As measured, Sn3Sr5 (I4/mcm) has a volume of 36.60 Å³/atom (diffraction). At the DFT-PBEsol level, Sn3Sr5 (space group I4/mcm, tetragonal) shows a volume of 36.5 Å³/atom.
At the DFT-r2SCAN level, Ru2YSiC (space group Cmcm, orthorhombic) shows a shear modulus of 84 GPa and a Young's modulus of 221 GPa.
According to DFT-r2SCAN, SnHgCu2Te2Se2 (space group C2, monoclinic) has a density of 6.52 g/cm³, an energy above competing phases of 24 meV/atom and a cohesive energy of 2.89 eV/atom.
At the DFT-r2SCAN level, TiAgLaO4 (space group P4/nmm, tetragonal) shows a density of 6.37 g/cm³, an energy above competing phases of 83 meV/atom and a cohesive energy of 6.07 eV/atom.